Crystal & Space group & Case & Theory & Remark & Result & observed \\
\hline
TaNb2C3 & P-6m2 & - & PET-MAD-S 1.6 (machine-learned potential) & - & atomic volume 13.1 Å³ per atom & - \\
Cd₃H₄O₅ & P3̄m1 & - & PBEsol+D3 & - & elastic tensor component C33 125.4 GPa; elastic tensor component C44 13.83 GPa; Poisson's ratio (Voigt–Reuss–Hill average) 0.377 & - \\
GdRu4Ga8 & I4/mmm & -1.5% biaxial strain in the (001) plane & DFT (PBEsol) & - & atomic volume 15.3 Å³ per atom & - \\
AlGaIn₂S₆ & P6̄m2 & at 1.5 GPa & DFT (PBEsol) & - & electron effective mass 0.11 mₑ & - \\
ordered Hf₀.₅Ti₀.₅O₂ & P4/mmm & - & MS2 & - & computed E_g (direct) 1.895 eV & - \\
rock-salt TlCl & Fm3̄m & - & MACE-MPA-0 (machine-learned potential) & without LO-TO splitting & top zone-centre optical mode 52 cm⁻¹ & TlCl (Pm-3m): zone-centre TO phonon 63 cm⁻¹ (infrared reflectivity oscillator fit) \\
GaInO₃ & R3 & - & HSE06@PBE & - & computed band gap 3.36 eV & GaInO3 (β-Ga2O3 type, C2/m): band gap 3.3 eV (approximate) \\
GaIn₂ScO₆ & R3 & -1% uniaxial strain along [1-100] & DFT (PBEsol) & - & strain energy per atom 0.797 meV atom⁻¹; σ (uniaxial, tension positive) -2.053 GPa & - \\
FeCo2Ni4Cu & Pmm2 & - & DFT (PBE) & - & magnetic moment per atom 1.03 μ_B/atom & - \\
ordered Sn₀.₅Ge₀.₅ & I4̄m2 & +2.4% uniaxial strain along [110] & DFT (PBEsol) & - & N(E) within ~0.2 eV of E_F 0.441 states/eV per atom; mean Fermi velocity ⟨v_F⟩ 12.55 10⁵ m/s; σ (uniaxial, tension positive) 2.406 GPa & - \\
ordered PbSe₀.₅Te₀.₅ & R3̄m & -0.5% biaxial strain in the (0001) plane & DFT (r2SCAN) & - & atomic volume 31.9 Å³ per atom & - \\
Zr3Si3N8 & Pm & - & DFT (PBE) & - & atomic volume 13.7 Å³ per atom & - \\
beta-AlCo & - & +1.5% uniaxial strain along [001] & DFT (PBEsol) & - & lowest optical phonon frequency at Γ (imaginary shown as negative) 337.1 cm⁻¹ & - \\
NiFe₂ & Fm3̄m & - & DFT (r2SCAN) & - & enthalpy of formation 0.39 eV per atom & - \\
Ca3MnSi2O8 & C2/c & - & PBE+U & - & largest local spin magnetic moment μ_spin 4.630 μ_B & - \\
ZrSiO4 & I-4m2 & - & DFT (PBE) & - & atomic volume 11.7 Å³ per atom & ZrSiO4 (I41/amd): volume 10.94 Å³/atom (diffraction) \\